Crystal  Space group  Theory  Result  experiment
NaCuZrS3  Cmcm  r2SCAN+rVV10  calculated band gap 0.76 eV  band gap 1.4 eV (powder, diffuse reflectance)
LiAgO2  C2/m  HSE06  bulk modulus in HSE06 77 GPa; shear modulus in HSE06 31 GPa; Young's modulus in HSE06 82 GPa  -
rhombohedral BeAl2O4  R3m, no. 160  PBE0  formation energy -3.06 eV per atom  BeAl2O4 (Pnma): formation enthalpy -549.4 kcal/mol, or -3.403 eV/atom (298 K)
orthorhombic Ti3Sn  -  PBE  density 6.02 g/cm³; cohesive energy 5.05 eV/atom; states at Fermi level 0.81 per eV per atom  Ti3Sn (P63/mmc): density 6 g/cm³
hexagonal Ca5Rh9Pb2B2  P-6m2, no. 187  r2SCAN  formation energy -0.57 eV per atom  -
CrTiCl3F3  C2/c  r2SCAN+U  volume 21.9 Å³ per atom  -
monoclinic Y2NbReN6  P2_1, no. 4  r2SCAN  volume 12.2 Å³ per atom  -
tetragonal Ti3Fe4Al  I4/mmm, no. 139  r2SCAN  volume 12.3 Å³ per atom  -